DFT results

We ran r²SCAN+U on aluminum iridium vanadium oxide (AlIrV2O8) (space group C2/m, No. 12) and found that its enthalpy of formation is -2.22 eV per atom. When titanium ruthenium germanide (TiRu3Ge2) (space group P-3m1, No. 164) is calculated with r2SCAN meta-GGA, the enthalpy of formation is -0.56 eV per atom. We ran HSEsol on Hf2N2Po (space group C2/c, No. 15) and found that its enthalpy of formation is -1.52 eV per atom. We ran r²SCAN+rVV10 on calcium tin oxide (CaSn2O3) (space group Pnma, No. 62) and found that its enthalpy of formation is -2.04 eV per atom. We ran r2SCAN meta-GGA on Sr4Sb6O19 (space group Pn-3, No. 201) and found that its enthalpy of formation is -2.11 eV per atom. We ran r2SCAN meta-GGA on Bi2Re2O9 (space group Pbcn) and found that its enthalpy of formation is -1.62 eV per atom. When intermetallic La2Rh2Al (space group C2/c, No. 15) is calculated with r2SCAN meta-GGA, the enthalpy of formation is -0.84 eV per atom. We ran HSE06+D3 on iridium molybdenum sulfide (IrMo17S36) (space group Cm, No. 8) and found that its enthalpy of formation is -0.88 eV per atom. When Cr2TiN2H (space group P-3m1) is calculated with DFT (PBEsol), the enthalpy of formation is -0.91 eV per atom. We ran r2SCAN meta-GGA on intermetallic Lu6Os6Ga17 (space group Fm-3m, No. 225) and found that its enthalpy of formation is -0.48 eV per atom. We ran r2SCAN meta-GGA on dysprosium rhodium boride (DyRh2B2) (space group I4/mmm, No. 139) and found that its enthalpy of formation is -0.76 eV per atom. When Si3S5 (space group P-1) is calculated with r²SCAN+rVV10, the enthalpy of formation is -0.54 eV per atom. In the lab, ScS (Fm-3m) shows a formation enthalpy of -413 kJ/mol (powder, 298 K, mass-loss Knudsen effusion). When ScS (space group R3m) is calculated with r2SCAN meta-GGA, the enthalpy of formation is -2.08 eV per atom. We ran r²SCAN+rVV10 on CaGe2As2 (space group R-3m, No. 166) and found that its enthalpy of formation is -0.49 eV per atom. We ran r2SCAN meta-GGA on titanium aluminum silicide (Ti8AlSi3) (space group P422, No. 89) and found that its enthalpy of formation is -0.59 eV per atom. When Sr2NiBON (space group P4/nmm, No. 129) is calculated with r²SCAN+rVV10, the enthalpy of formation is -1.59 eV per atom. We ran r2SCAN meta-GGA on intermetallic Ti3Re2AuHg (space group I4mm, No. 107) and found that its enthalpy of formation is -0.41 eV per atom. When Mg14Cd7Zn13PdSe35 (space group P1) is calculated with HSEsol, the enthalpy of formation is -1.01 eV per atom. When lithium rhodium zinc silicide (LiRhZnSi) (space group F-43m, No. 216) is calculated with r2SCAN meta-GGA, the enthalpy of formation is -0.49 eV per atom. When SnBiSbTe (space group R3m, No. 160) is calculated with r²SCAN+rVV10, the enthalpy of formation is -0.16 eV per atom. When YThBeAl2Si3 (space group P3m1, No. 156) is calculated with r2SCAN meta-GGA, the enthalpy of formation is -0.48 eV per atom. We ran r²SCAN+U+rVV10 on Ba17Ti14O44(O2) (space group Immm, No. 71) and found that its enthalpy of formation is -3.34 eV per atom. We ran r²SCAN+rVV10 on Zr6TaIn3C6Bi2 (space group P2/m, No. 10) and found that its enthalpy of formation is -0.73 eV per atom. We ran r²SCAN+rVV10 on KLaCu2Sb2S6 (space group Pmn2_1, No. 31) and found that its enthalpy of formation is -0.93 eV per atom. When Ti6Ni17Ge4Si3 (space group I4mm, No. 107) is calculated with DFT (PBEsol), the enthalpy of formation is -0.63 eV per atom. When Bi2Po3 (space group C2/m, No. 12) is calculated with r²SCAN+D4, the enthalpy of formation is -0.14 eV per atom. We ran r2SCAN meta-GGA on Na6WO4(O2)2 (space group P21/m) and found that its enthalpy of formation is -1.66 eV per atom. When rubidium gallium telluride (Rb2Ga7Te) (space group R-3m, No. 166) is calculated with r²SCAN+rVV10, the enthalpy of formation is -0.35 eV per atom. When yttrium zinc selenide (Y2ZnSe4) (space group P6_3mc, No. 186) is calculated with r2SCAN meta-GGA, the enthalpy of formation is -1.77 eV per atom. We ran r2SCAN meta-GGA on Sc10C5Sb4HF (space group P-3m1, No. 164) and found that its enthalpy of formation is -1.07 eV per atom. When rhenium germanide (Re3Ge7) (space group Cmcm, No. 63) is calculated with r2SCAN meta-GGA, the enthalpy of formation is 0.03 eV per atom. When MgAl4GeN6 (space group P2_1, No. 4) is calculated with r2SCAN meta-GGA, the enthalpy of formation is -1.31 eV per atom.